Calculated properties

AgAuZr2 (space group I4/mmm) (using the Zr2AuZn cell parameters) was studied in DFT (LDA), where its calculated band gap Eg equals 0.00 eV.
AgCdGaSe3 (space group Cm) (using the AgCdInSe3 cell parameters) was studied in DFT-HSE06, where its calculated band gap Eg equals 0.72 eV.
Within DFT-HSE06, Cl7RbSc2 (space group Cmmm) is found to have a calculated band gap Eg of 3.88 eV.
Within mBJ, Rb2MgSiSe4 (space group I-42m) (on the lattice of Rb2MgSiS4) is found to have a calculated band gap Eg of 3.67 eV.
Hf2S3Se3V (space group P3m1) (using the VPt2S3Se3 cell parameters) was studied in optB88-vdW, where its calculated band gap Eg equals 0.00 eV.
Mg4Se2Te3Zn (space group R3m) was studied in DFT-HSE06, where its calculated band gap Eg equals 1.93 eV.
Within EV93, AgCNO (space group Cmcm) (+1.6% biaxial strain in (010), no Poisson relaxation) is found to have a calculated band gap Eg of 2.33 eV. Measurements on unstrained AgCNO (Cmcm) find an optical gap of 4.0 eV (optical).
SnTi3 (space group Pmmn) (using the Ti3Al cell parameters) was studied in HISS, where its calculated band gap Eg equals 0.00 eV.
Within DFT-r2SCAN, LaSb2Se2Y3 (space group Pm) (under biaxial strain of -0.5% in the (100) plane) is found to have a calculated band gap Eg of 0.00 eV.
CsLi2RbSe4Zr (space group P2) was studied in DFT-HSE06, where its calculated band gap Eg equals 3.44 eV.
CaScSe2 (space group R-3m) was studied in DFT-HSE06, where its calculated band gap Eg equals 0.00 eV.
CdZnS2 (space group P3m1) (+2% biaxial strain in the (0001) plane, other dimensions held) was studied in DD-PBE0, where its calculated band gap Eg equals 2.44 eV.
Br3Pb (space group C2/m) ([100]–[010] shear strain: +3.38%) was studied in GW (G0W0 from HSE06), where its calculated band gap Eg equals 3.72 eV.
Within LAK, MgBe2As2 (space group P-3m1) is found to have a calculated band gap Eg of 0.87 eV.
Within DFT-HSE06, Al3NPAs (space group P3m1) is found to have a calculated band gap Eg of 0.20 eV.
BaHf3Se8Sr (space group Cm) (using the BaSrHf3S8 cell parameters) was studied in r²SCAN+D3(BJ), where its calculated band gap Eg equals 1.23 eV.
Within DFT-HSE06, Ca2MgSTe2 (space group Immm) is found to have a calculated band gap Eg of 2.77 eV.
Within HISS+SOC, AcKTe2 (space group R-3m) is found to have a calculated band gap Eg of 2.44 eV.
CsCl-type InY was studied in r²SCAN+D3(BJ), where its calculated band gap Eg equals 0.00 eV.
AlGa2N3 (space group Imm2) was studied in DFT-r2SCAN, where its calculated band gap Eg equals 2.94 eV. In experiments on AlGa2N3 (alloy, P63mc), the band gap is 4.09 eV (film, photoluminescence peak).
Within DFT-HSE06, PdAu2Zn2 (space group R-3m) (at 1.5 GPa) is found to have a calculated band gap Eg of 0.00 eV.
MnCo2Ge (space group Fm-3m) (-4.5% biaxial strain in the (001) plane) was studied in r²SCAN+rVV10, where its calculated band gap Eg equals 0.00 eV. In the lab, unstrained MnCo2Ge (L21 Heusler, Fm-3m) shows a band gap of 0 eV (metallic, no gap).
F2Fe2OSe2Sr2 (space group I4/mmm) (at a pressure of 12 GPa) was studied in DFT-HSE06 (remark: doubtful), where its calculated band gap Eg equals 1.08 eV.
As4Ga5Sb (space group Cm) was studied in PBEsol0, where its calculated band gap Eg equals 1.52 eV.
Within SCAN+rVV10, PbSiSnSr2 (space group Pm) (under biaxial strain of -1.2% in the (010) plane) is found to have a calculated band gap Eg of 0.00 eV.
Within DFT-HSE06, CdSe (space group P42/mnm) is found to have a calculated band gap Eg of 1.67 eV. When CdSe (hexagonal, P63mc) is measured, the band gap is 1.74 eV.
Mg4ZnO5 (space group I4/mmm) was studied in DFT-HSE06, where its calculated band gap Eg equals 4.64 eV.
Within DD-r²SCANH, AgAsLi2S4 (space group I-42m) is found to have a calculated band gap Eg of 2.89 eV.
Within DFT-HSE06, Mn3Nb2V (space group P4/mmm) (under biaxial strain of +1% in the (110) plane) is found to have a calculated band gap Eg of 0.00 eV.
Within HSEsol, Cu2Hf (space group P6/mmm) is found to have a calculated band gap Eg of 0.00 eV.
AlK3P2 (space group Ibam) was studied in r²SCAN+D4, where its calculated band gap Eg equals 1.32 eV.
Al5N6Sc (space group P31m) was studied in DFT-HSE06, where its calculated band gap Eg equals 5.21 eV.